{"formula": "monoclinic NbMoSe4", "sg": "Pm", "xc": "rev-vdW-DF2", "formation energy from the elements [eV per atom]": -0.77}
{"formula": "AuCu3-type ScIn3", "sg": "Pm-3m", "xc": "DFT-r2SCAN", "formation energy from the elements [eV per atom]": -0.40}
{"formula": "orthorhombic Li3AlF6 (lithium aluminum hexafluoride)", "sg": "Pna2_1", "measured": "formation enthalpy -3383.6 kJ/mol, or -3.5069 eV/atom (298 K)", "xc": "r²SCAN+rVV10", "formation energy from the elements [eV per atom]": -3.50}
{"formula": "hexagonal BaAl4S7", "sg": "P6_3mc", "xc": "DFT-r2SCAN", "formation energy from the elements [eV per atom]": -1.50}
{"formula": "anti-K2NiF4-type Ba4As2O", "xc": "DFT-HSE06", "formation energy from the elements [eV per atom]": -1.65}
{"formula": "monoclinic K2Sr2PbO5", "sg": "C2/m", "xc": "DFT-r2SCAN", "formation energy from the elements [eV per atom]": -1.99}
{"formula": "rutile nickelous fluoride", "sg": "P4_2/mnm", "measured": "formation enthalpy -667 kJ/mol, or -2.3 eV/atom (298 K)", "xc": "r²SCAN+U", "formation energy from the elements [eV per atom]": -2.31}
{"formula": "rhombohedral TlNi2Se3", "sg": "R-3m", "xc": "r²SCAN+rVV10", "formation energy from the elements [eV per atom]": -0.40}
{"formula": "rhombohedral Sr3Cu3Zn", "sg": "R3m", "xc": "DFT-r2SCAN", "formation energy from the elements [eV per atom]": -0.10}
{"formula": "cubic Sc2PdIn", "sg": "Fm-3m", "xc": "DFT-r2SCAN", "formation energy from the elements [eV per atom]": -0.67}
{"formula": "monoclinic Cs2TiO2F2", "sg": "Cm", "xc": "r²SCAN+rVV10", "formation energy from the elements [eV per atom]": -3.04}
{"formula": "tetragonal Sr3ZnTa2O9 (strontium zinc tantalate)", "sg": "P4/mmm", "xc": "DFT-r2SCAN", "formation energy from the elements [eV per atom]": -3.03}
{"formula": "tetragonal Zn4SbPI2", "sg": "I-4", "xc": "DFT-r2SCAN", "formation energy from the elements [eV per atom]": -0.36}
{"formula": "tetragonal YSnBr", "sg": "P4/nmm", "xc": "DFT-r2SCAN", "formation energy from the elements [eV per atom]": -1.23}
{"formula": "monoclinic La6RuPt", "sg": "P2_1/m", "xc": "DFT-r2SCAN", "formation energy from the elements [eV per atom]": -0.47}
{"formula": "trigonal Mg3In3N2", "sg": "P-3m1", "xc": "DFT-r2SCAN", "formation energy from the elements [eV per atom]": -0.43}
{"formula": "orthorhombic Na3Tb(BO3)2", "sg": "P2_12_12_1", "xc": "DFT-r2SCAN", "formation energy from the elements [eV per atom]": -2.69}
{"formula": "CaZrTcH6", "sg": "F-43m", "xc": "DFT-PBEsol", "formation energy from the elements [eV per atom]": -0.46}
{"formula": "CuPt-ordered Ga0.5Al0.5As", "xc": "DFT-r2SCAN", "formation energy from the elements [eV per atom]": -0.54}
{"formula": "zincblende calcium monotelluride", "measured": "CaTe (Fm-3m): formation enthalpy -272.1 kJ/mol", "xc": "r²SCAN+rVV10", "formation energy from the elements [eV per atom]": -1.60}
{"formula": "monoclinic LaRhH3", "sg": "P2_1/m", "xc": "DFT-r2SCAN", "formation energy from the elements [eV per atom]": -0.66}
{"formula": "rhombohedral Nb4C2PCl2", "sg": "R3m", "xc": "r²SCAN+rVV10", "formation energy from the elements [eV per atom]": -1.09}
{"formula": "orthorhombic SeIBr2", "sg": "Imm2", "xc": "DFT-r2SCAN", "formation energy from the elements [eV per atom]": 0.00}
{"formula": "RbBF4", "sg": "Imm2", "measured": "RbBF4 (Pnma): formation enthalpy -1880 kJ/mol, or -3.247 eV/atom (298.15 K, National Bureau of Standards critical evaluation of thermochemical measurements)", "xc": "DFT-r2SCAN", "formation energy from the elements [eV per atom]": -3.20}